Simulation summary

Re<sub>2</sub>P [Pnma] by r2SCAN0 => average volume per atom 13.3 Å³ per atom [observed: volume = 13.62 Å³/atom (diffraction)]
cubic Laves phase GdIr<sub>2</sub> by HSE06 => net magnetization 2.36 μB/atom [observed: saturation moment per atom = 2.28 μB (cubic Laves)]